DFT results

At the LDA level, IrRu2NbO8 (Cmm2, No. 35) shows a volume per atom of 11 Å³ per atom.
At the revPBE level, rocksalt silver monochloride shows a calculated VBM–CBM gap of 1.1 eV. When it is measured, the band gap is 3.3 eV (rock-salt, indirect).
At the PBEsol level, In2Ca3As4 (Pnnm, No. 58) (ε_biax = +3% in the (010) plane, all other strains zero) (remark: doubtful) shows an energy relative to the unstrained structure of 15.40 meV/atom.
According to PBEsol, NbTaP2 (Imm2, No. 44) (remark: without LO-TO splitting) has a top zone-centre optical mode of 400 1/cm.
At the PBE level, MgTc4O8 (R-3m) (on the lattice of MgMn4O8) shows an electronic DOS in a window of about ±0.4 eV centered on the Fermi energy of 0.470 states/eV per atom.
According to PBE+U, CrNi3Na3O8 (R-3m, No. 166) has a volume per atom of 11 Å³ per atom.
According to PBE, CuPbOS (Pmmm, No. 47) has a mass per unit volume of 7.191 g/cm^3, an average distance from each atom to its closest neighbor of 2.312 Å, a cell length a of 3.942 Å, a unit-cell parameter b of 4.133 Å, a unit-cell parameter c of 4.519 Å and a mean bond length between the Pb site and its 8 nearest neighbours of 2.927 Å.
At the MACE-MPA-0 (machine-learned potential) level, SnTiS4 (Imma, No. 74) shows a lowest optical-branch frequency at the BZ center (negative for an imaginary mode) of -54.72 1/cm.
According to r2SCAN, hcp elemental ruthenium (P6_3/mmc, No. 194) (biaxial ε_∥ = +0.75%, (10-10) plane) has a unit-cell parameter c of 4.295 Å, a mass per unit volume of 12.26 g/cm^3, an average distance from each atom to its closest neighbor of 2.655 Å, a shortest Ru nearest-neighbour distance of 2.655 Å, a longest Ru–X distance (X = first-shell neighbor) of 2.729 Å and a lattice strain perpendicular to the (10-10) planes of -0.454 %. In the lab, unstrained Ru (hcp, P63/mmc) shows a = 2.704, c = 4.282 Å (298 K). In the lab, unstrained Ru (hexagonal close packed, P63/mmc) shows a density of 12.2 g/cm³.
According to MACE-MPA-0 (machine-learned potential), NiCeSi2 (Cmcm, No. 63) (biaxial ε_∥ = -3%, (001) plane) has an energy relative to the unstrained structure of 21.74 meV/atom and a mean in-plane stress σ_∥ (positive = tensile) of -7.156 GPa.
According to AM05, LuYLa2O6 (P3m1, No. 156) (+0.5% axial strain in the [0001] direction) has a m_e* of 1.05 m0.
At the LDA level, manganese gallium nitride (Pm-3m, No. 221) (biaxial ε_∥ = +1.5%, (001) plane) shows an electronic DOS in a window of about ±0.2 eV centered on the Fermi energy of 0.743 states/eV per atom, a spin polarization around the Fermi energy of -27.21 % and a largest local magnetic moment (spin contribution) of 1.024 μ_B. Measurements on unstrained Mn3GaN (cubic, Pm-3m) find an ordered moment of 2.34 μB (for Mn, 4.2 K).
According to PET-OMat-S (machine-learned potential), magnesium germanium nitride (P-6m2, No. 187) has a lowest optical-branch frequency at the BZ center (negative for an imaginary mode) of -81.58 1/cm.
According to PBEsol, AgLiCl2 (R-3m, No. 166) (+1.6% axial strain in the [1-100] direction) has an average transverse strain of -0.575 %.
At the GFN1-xTB (tight binding) level, GeSi2N4 (Pm, No. 6) (biaxial ε_∥ = -0.8%, (001) plane) shows a m_e* of 0.91 m0.
At the LDA level, Al3InO6 (Cm, No. 8) shows a hole effective mass m_h* harmonically averaged over directions of 2.977 m0.
At the PBEsol level, NiPtMnFe (Pmmm, No. 47) (biaxial ε_∥ = +2%, (001) plane) shows a total magnetic moment per atom of 0.0 μB per atom.
At the HSE06@PBE level, Sn2RbCsCl6 (P4/mmm, No. 123) (lattice fixed to that of CsRbSn2Br6) shows a calculated minimum direct energy gap of 2.222 eV.
At the PBEsol level, 2H-copper aluminum dioxide (biaxial ε_∥ = +1.2%, (0001) plane) shows a cell length a of 2.885 Å, a unit-cell parameter c of 11.24 Å, a mass per unit volume of 5.023 g/cm^3, an average distance from each atom to its closest neighbor of 1.871 Å, a shortest Cu nearest-neighbour distance of 1.854 Å and a longest Cu–X distance (X = first-shell neighbor) of 1.854 Å. When unstrained CuAlO2 (P63/mmc) is measured, a = 2.858, c = 11.293 Å (diffraction). When unstrained CuAlO2 (rhombohedral, R-3m) is measured, the density is 5.104 g/cm³ (X-ray).
At the PBEsol level, MoWO6 (P2_1, No. 4) (-2.25% axial strain in the [010] direction) (remark: doubtful) shows a hole effective mass m_h* harmonically averaged over directions of 1.654 m0.
According to PBEsol, AlGaMo4C2 (P-6m2, No. 187) has an electronic DOS in a window of about ±0.2 eV centered on the Fermi energy of 0.551 states/eV per atom.
At the PBEsol+D3(BJ) level, Ba (Fm-3m) shows a bulk modulus K of 8 GPa. Measurements on Ba (bcc, Im-3m) find a bulk modulus of 10.3 GPa (298 K, annealed).
At the SevenNet-0 (machine-learned potential) level, Sn2GeSi3N8 (Pm, No. 6) (-3.6% axial strain in the [001] direction) shows an energy relative to the unstrained structure of 7.140 meV/atom and a tension-positive uniaxial stress of -4.460 GPa.
According to PBE, Ag6SiMoO8 (R3, No. 146) (biaxial ε_∥ = +2.25%, (10-10) plane) has a volume per atom of 16 Å³ per atom.